First-principles data

AgAuCuTaTe4 (P222); LDA (remark: doubtful: it includes the strain energy of another functional's geometry); E_form -0.17 eV per atom
PdVGe (P-62m, #189); r2SCAN (remark: not the ground state); E_form -0.37 eV per atom
CoRuZrP2 (I-4m2, #119); r2SCAN; E_form -0.88 eV per atom
Mo4TaCN4 (P3m1, #156); mBEEF (remark: doubtful: it includes the strain energy of another functional's geometry); E_form -0.43 eV per atom
MgSi5 (P-6m2, #187); PBEsol+D3; E_form 0.29 eV per atom
ordered Rb0.5K0.5SbS2 (C2, #5); HSE06; E_form -0.80 eV per atom
ordered GeS0.75Te0.25 (R3m, #160); LDA; E_form -0.06 eV per atom
RuLaGeN (P4/nmm, #129); PET-OMat-S (machine-learned potential); E_form -0.80 eV per atom
BiIn2SbTe4 (P2/m, #10); r2SCAN; E_form -0.24 eV per atom
HfLi2I6 (R-3, #148); rVV10; E_form -1.40 eV per atom
Ca2Sr2Sb2S (I4/mmm, #139); HSE06; E_form -1.49 eV per atom
AlLiO2 (I-42d, #122); BLYP (remark: doubtful: it includes the strain energy of another functional's geometry); E_form -2.98 eV per atom [measured: AlLiO2 (P41212): formation enthalpy -1190 kJ/mol (298 K, Kubaschewski's thermochemical tables)]
ordered Mg0.75Zn0.25SiO3 (C2, #5); SevenNet-0 (machine-learned potential); E_form -2.68 eV per atom
ordered GaP0.25As0.75 (Pmm2, #25); AM05; E_form -0.35 eV per atom
ordered LiInS1.5Se0.5 (C2, #5); HSE06; E_form -1.06 eV per atom
HfZrMoN3 (P63mc); PBEsol; E_form -1.29 eV per atom
CdKI2Br (P4/mmm, #123); vdW-DF-cx; E_form -1.21 eV per atom
YInS2 (R-3m); LDA (remark: doubtful: it includes the strain energy of another functional's geometry); E_form -1.50 eV per atom
SiGeN2O (P1, #1); r2SCAN+D3(BJ)-ATM; E_form -1.22 eV per atom
SnSrSSe (P4/mmm, #123); MS0; E_form -1.29 eV per atom
ZnGe2O5 (C2/c, #15); SevenNet-0 (machine-learned potential); E_form -1.60 eV per atom
AuNbZr2 (P4/mmm, #123); RPA@r2SCAN; E_form -0.27 eV per atom
ZnAuNiY (R3m, #160); LDA (remark: doubtful: it includes the strain energy of another functional's geometry); E_form -0.50 eV per atom
Zr2HfSc9 (Immm, #71); PBEsol; E_form 0.04 eV per atom